## Ta2MoLi [P4/mmm]
DFT (PBEsol) results
bulk modulus: 150 GPa

## Nb3WMo4 [P4/mmm]
PET-MAD-S 1.6 (machine-learned potential) results
c44: 60.08 GPa
Hill-averaged Poisson ratio: 0.304
longitudinal sound velocity v_l (polycrystalline): 5.018 km s⁻¹
isotropic aggregate V_S: 2.662 km s⁻¹
θ_D from elastic constants: 347.4 K

## CsAgC2 [P4/mmm]
rMS-RPBEl results
electron effective mass m*: 0.53 m_e

## WC-type tantalum carbide
DFT (LDA) results
volume: 11.2 Å³/atom
expt.: TaC (Fm-3m): volume = 11.04 Å³/atom (diffraction)

## Ba2PtH4 [#139], on the lattice of Sr2PtH4
DFT (r2SCAN) results
static ε_r: 11.8

## Sr2CdSe2F2 [#115], on the lattice of Ba2CdSe2F2
hybrid DFT (HSE06) results
calculated min. direct gap: 2.401 eV

## Cd2HgS2Te [#44], -1.5% biaxial strain in the (010) plane
DFT (LDA) results
minimum optical phonon frequency ω_min at the Γ point (imaginary modes negative): 28.74 cm^-1

## ScInAl2O6 [#164]
DFT (r2SCAN) results
enthalpy of formation: -3.06 eV atom⁻¹

## Ag2Ga2S3Te [#5]
hybrid DFT (HSE06) results
minimum distance from Ag to its nearest neighbors: 2.561 angstrom
maximum distance from Ag to its first-shell neighbors: 2.779 angstrom

## strontium zinc oxide [#166], -1% biaxial strain in the (10-10) plane
DFT (r2SCAN) results
calculated band-gap energy: 2.82 eV
expt.: SrZnO2 (Pnma): band gap = 3.95 eV (nanostructure, optical absorption edge)

## HfGaAl2 [#123]
PET-OMat-S (machine-learned potential) results
minimum optical phonon frequency ω_min at the Γ point (imaginary modes negative): 108.7 cm^-1

## MgPt2Al [#139]
SCAN+rVV10 results
DOS within ~0.2 eV of E_F: 0.187 states/eV per atom
mean magnitude of the group velocity on the Fermi surface: 11.97 10⁵ m/s